First-principles data

KLiAu₂S₂ (Amm2); r2SCAN+D3(BJ)-ATM (remark: without LO-TO splitting); top optical phonon: 338 cm⁻¹
YOI (P4/nmm), constrained to the BiOI lattice; GW (G₀W₀@PBE); calculated band gap: 5.02 eV
Na₂SrGeS₄ (I4̄2m), uniaxial strain ε = -1.5% along [001]; HSE06@PBE; calculated smallest direct gap: 3.667 eV [experiment: unstrained Na2SrGeS4 (R3c): band gap 3.8 eV (powder, optical absorption edge)]
Ni₂In₃ (P3̄m1), biaxially strained by +1.5% in the (112̄0) plane; WC; calculated band gap: 0.00 eV
Au3In2 (P-3m1), +2% biaxial strain in the (0001) plane; MACE-MPA-0 (machine-learned potential); energy relative to the unstrained cell: 5.468 meV/atom; mean in-plane stress, positive in tension: 1.962 GPa
TaAsCl, freestanding sheet; r²SCAN; lowest optical phonon at the zone centre (negative if imaginary): 92.74 cm⁻¹
RbI (P6₃/mmc), under 1 GPa pressure; PBE; bulk modulus: 14 GPa [experiment: RbI (Fm-3m) at ambient pressure: bulk modulus 11.1 GPa (300 K)]
La₂NiO₄ (Cmce); PBE+U; energy of formation: -3.08 eV per atom
PbSrZr₂O₆ (P4/mmm), constrained to the BaSrZr₂O₆ lattice; SCAN (remark: doubtful); hole mass (harmonic mean over directions): 1.533 m_e
InGaAl₂O₆ (R3); HSE06@PBE; calculated band gap: 4.61 eV
ZrS₂ (Fm3̄m); rev-vdW-DF2; lowest optical phonon at the zone centre (negative if imaginary): 149.7 cm⁻¹
TaMo₃C₄ (Pm3̄m); MACE-MPA-0 (machine-learned potential); shear modulus (Hill average): 152.3 GPa; Young's modulus (Hill average): 400.5 GPa; elastic constant C11: 662.0 GPa; elastic constant C12: 208.8 GPa; elastic constant C44: 116.2 GPa
Si₃C₂Ge (Cmc2₁), under 16 GPa pressure; PET-MAD-S 1.6 (machine-learned potential); volume: 11.8 Å³ per atom
thenardite (Na₂SO₄) (Fddd); r²SCAN; volume: 12.5 Å³ per atom [experiment: volume 12.67 Å³/atom (diffraction)]
SiSn (R3m); AM05; volume: 27.4 Å³ per atom
VSnS4 (P3m1), +1% biaxial strain in the (0001) plane; PBE+D3(BJ); volume: 20.1 Å³ per atom